PBEsol predicts that SnAl2ZnAs4 (I-42m, #121) (remark: doubtful) has a static relative permittivity of 14.4.
PBEsol gives Sn2YCa (Amm2, #38) a ρ(300 K) of 41.2 μΩ·cm.
PBEsol predicts that NaSc2BiO6 (R3) (at 4 GPa) (remark: without LO-TO splitting) has a highest-frequency Γ mode without LO–TO splitting of 665 cm⁻¹.
r2SCAN+D3(BJ)-ATM gives orthorhombic NaBF4 a V/N of 11.4 A^3/atom. Measurements on it find a volume of 12.11 Å³/atom (diffraction).
MACE-MPA-0+D3(BJ) (machine-learned potential) predicts that ZnLiCsO2 (I-4m2, #119) has a V/N of 15.2 A^3/atom.
r2SCAN+D3(BJ) predicts that In2IBr (P-1, #2) (remark: doubtful: it relaxed to a cell whose proportions differ from the given one's by over 8%; without LO-TO splitting) has a highest-frequency Γ mode without LO–TO splitting of 215 cm⁻¹.
PET-OMat-S (machine-learned potential) gives Cu4LiI5 (R-3m) a V/N of 23.9 A^3/atom.
PBEsol gives Sr3CaO4 (P-43m) a directionally averaged hole effective mass (harmonic mean) of 2.335 m₀, a G_H of 15.32 GPa, a Young's modulus (Voigt–Reuss–Hill average) of 42.82 GPa, a Γ-point frequency of the computational cell's topmost phonon branch of 429.1 cm⁻¹, an alloy formation enthalpy from the F-43m parent compounds CaO and SrO of 9.061 meV per atom and a Poisson's ratio (Voigt–Reuss–Hill average) of 0.397.
rVV10 gives Ba2SCl2 (P-3m1) a bulk modulus B of 37 GPa.
MACE-MPA-0 (machine-learned potential) gives Hg4MgSTe4 (Imm2, #44) (-3% strain applied along the [001] axis) a strain-induced change in total energy of 2.237 meV per atom and an applied uniaxial stress (σ > 0 for tension) of -0.647 GPa.
PBEsol gives T′-phase CuLa2O4 ((110) biaxial strain, ε = +2%) (remark: without LO-TO splitting) a highest-frequency Γ mode without LO–TO splitting of 471 cm⁻¹. In experiments on unstrained CuLa2O4 (Cmce), the highest zone-centre phonon is 684 cm⁻¹ (10 K, infrared reflectance with Kramers-Kronig analysis).
PBEsol gives Al6Zr2Y (P6/mmm, #191) a V/N of 18.5 A^3/atom.
PBEsol gives gamma′-AlNi3 (Pm-3m, #221) (-1% strain applied along the [001] axis) (remark: without LO-TO splitting) a highest-frequency Γ mode without LO–TO splitting of 347 cm⁻¹.
HSE06 predicts that Sn3Ge5 (P-4m2) (+0.75% biaxial strain in the (110) plane) has a strain-induced change in total energy of 0.981 meV per atom and an average in-plane normal stress (+ tensile, − compressive) of 0.763 GPa.
HSE06 gives TiZrBSe (P-6m2, #187) (remark: doubtful: it includes the strain energy of another functional's geometry) an E_form of -1.13 eV atom⁻¹.
r2SCAN+D3(BJ) predicts that ZnMg2Si (Amm2, #38) (remark: doubtful: it includes the strain energy of another functional's geometry) has an E_form of -0.07 eV atom⁻¹.